Q: What does GGA-PBEsol give for Cu2SnS3 (space group Cc) (+2% biaxial strain in the (001) plane, other dimensions held)?
A: The calculated bandgap energy is 0.00 eV.

Q: What does LDA give for WCdSr2O6 (space group Pmmn)?
A: The calculated bandgap energy is 2.94 eV.

Q: What does HSE give for Sn2BaO3 (space group P4/nmm)?
A: The calculated bandgap energy is 0.00 eV.

Task: estimate the GLLB-SC result for AlGa2N3 (space group P3m1) (-1% equibiaxial strain in (0001)).
Answer: calculated bandgap energy 3.91 eV
In experiments on AlGa2N3 (alloy, P63mc), the band gap is 4.09 eV (film, photoluminescence peak).

Q: What does r²SCAN give for Al2FeLaO6 (space group P4/mmm) (remark: not the ground state)?
A: The calculated bandgap energy is 0.00 eV.

Task: estimate the HSE06@PBE result for K2H2OS (space group Pm).
Answer: calculated bandgap energy 4.62 eV

Q: What does rev-vdW-DF2 give for GeBi3InTe7 (space group P3m1) (remark: doubtful: the gap is so narrow that the bands may be crossed or inverted)?
A: The calculated bandgap energy is 0.03 eV.

Q: What does PBE0 give for trigonal Cr2NaK3O8?
A: The calculated bandgap energy is 5.02 eV.

Q: What does HSE give for a 2D sheet of MoCoS2Se2 (uniaxial strain of -1.5% in the sheet plane, transverse to the shortest primitive vector)?
A: The calculated bandgap energy is 0.00 eV.

Q: What does HSE06@PBE give for GeSi2N4 (space group Pm)?
A: The calculated bandgap energy is 5.24 eV.

Task: estimate the LDA result for Co3LiNa2O6 (space group C2/m).
Answer: calculated bandgap energy 0.67 eV

Task: estimate the GGA-PBEsol result for MnCuAs (space group Pmm2) (+1% equibiaxial strain in (001)).
Answer: calculated bandgap energy 0.00 eV

Q: What does GW (G0W0@PBEsol) give for ZrSiO4 (space group P-4m2)?
A: The calculated bandgap energy is 3.62 eV.
Experiment gives ZrSiO4 (body-centred tetragonal, I41/amd) a band gap of 6.5 eV (approximate).

Task: estimate the HSE06@PBE result for SnGeSi4O12 (space group C2) (-0.8% equibiaxial strain in (001)).
Answer: calculated bandgap energy 5.60 eV

Task: estimate the B3LYP result for PbS2 (space group P42/nmc).
Answer: calculated bandgap energy 0.00 eV

Task: estimate the HSE03 result for ordered Hf0.5Ti0.5O2 (space group R-3m).
Answer: calculated bandgap energy 2.72 eV
In the lab, Hf0.5Ti0.5O2 (orthorhombic, Pbcn) shows an optical gap of 3.42 eV (film, annealed, indirect allowed transition, XPS Hf:Ti 0.38:0.62, optical absorption).